DFT (PBEsol) gives a neutral Br monovacancy in Cs₂ScCoBr₆ [P3̄m1] (30-atom cell) a net spin moment of the cell of 5.002 μB and a largest spin moment on one atom of 1.861 μB.

BEEF-vdW gives the (100) surface of Fe2Ir [C2/m] (16.7 Å film) (remark: doubtful: it includes the strain energy of another functional's geometry) a surface energy of 2.6 J/m².

HISS predicts that the (001) V₂W₅ surface [C2/m] (13.7 Å film) has a calculated band gap of 0.0 eV.

vdW-DF-cx gives the (100) SrIr₂SnSb surface [P4/nmm] (8.8 Å film) a work function of 3.5 eV.

r²SCAN+D3(BJ)-ATM predicts that a neutral As vacancy in AuSiAs [P1] (36-atom cell, from the pure elements) has a formation energy of 2.9 eV.

DFT (PBEsol) gives ScZrZn₂ [Cmcm] a bulk modulus of 100 GPa.

GW (G₀W₀@r²SCAN) predicts that Cd2ZnSe3 [P31m] has a calculated smallest direct gap of 1.807 eV. Experiment gives Cd2ZnSe3 (alloy, P63mc) a band gap of 1.99 eV (295 K, photoluminescence).

DFT (r2SCAN) predicts that ZrTiSn [P6̄2m] has a lattice constant a of 7.474 Å, a lattice constant c of 3.884 Å, a density of 6.834 g/cm³, a mean distance to the nearest neighbour of 2.835 Å and a mean distance from Zr to its 11 nearest neighbours of 3.138 Å.

DFT (r2SCAN) gives a Zn-for-Cu substitution in Zr₃PdCu₂Al₃ [P6̄2m] (1 in 12) a density of states within about 0.4 eV of the Fermi level of 0.477 states/eV per atom.

DFT (r2SCAN) predicts that a neutral Cu interstitial defect in InGaAl₂Sb₄ [Amm2] (32-atom cell, from the pure elements) has a formation energy of 1.7 eV.

HISS predicts that BeAg₂SnS₄ [I4̄] has a calculated band gap of 2.7 eV.

DFT (PBEsol) gives RuCo₄NiCu₂ [Immm] (remark: doubtful: the cell and its end members may not have kept one structure) an energy of mixing from RuNi5Cu2 and RuCo5Cu2 in the Immm structure of 5.761 meV/atom.

DFT (PBEsol) predicts that a neutral Mg-on-Al antisite in MgY2AlN [P4/mmm] (40-atom cell, from the pure elements) has a formation energy of 1.2 eV.

DFT (PBEsol) predicts that a slab cut parallel to the (010) plane of Mg₂Zn₃Al₂ (about 10 Å thick (on the ordered crystal's own axes)) has a density of states within about 0.2 eV of the Fermi level of 0.427 states/eV per atom.

MACE-MPA-0 (machine-learned potential) gives Rh₆CoNiAl₈ [I4/mmm] a formation energy of -1.0 eV per atom.

MS-PBEl gives ZrNi₃Ge₂ [P6₃/mmc] a calculated band gap of 0.0 eV.

DFT (PBEsol) gives a neutral Sr monovacancy in Sr₂Ir₃Rh [R3̄m] (24-atom cell, from the pure elements) a formation energy of 3.4 eV.

DFT (PBEsol) gives V [Im3̄m] a volume of 13 Å³ per atom. As measured, it has a volume of 13.83 Å³/atom (298 K, diffraction).

DFT (r2SCAN) predicts that W₂Mo₃S₉Se [Cm] has a hole mass (harmonic mean over directions) of 0.717 m_e.

LAK predicts that Sr4RhAu [P4/mmm] (remark: doubtful: it includes the strain energy of another functional's geometry) has a formation energy of -0.4 eV per atom.

vdW-DF2 gives a neutral O vacancy (2-fold site) in MnCu2O5 [C2/m] (32-atom cell) a density of states within about 0.4 eV of the Fermi level of 0.572 states/eV per atom, a spin polarisation near the Fermi level of -6.16 %, a net spin moment of the cell of 4.013 μB and a largest spin moment on one atom of 2.031 μB.

HSE06+BSE gives a sheet of YHBrI [P-3m1] (1 layer) a binding energy of the lowest direct exciton of 1.083 eV and an energy of the lowest bright exciton of 3.360 eV.

DFT (LDA) predicts that a neutral H interstitial defect in YRhGe [Pnma] (24-atom cell) has a density of states within about 0.4 eV of the Fermi level of 0.526 states/eV per atom.

MACE-MPA-0 (machine-learned potential) predicts that a neutral Ni vacancy (next to 8 Cu and 4 Ni) in Ni3Cu4 [I4/mmm] (35-atom cell, Ni-rich) has a formation energy of 1.2 eV.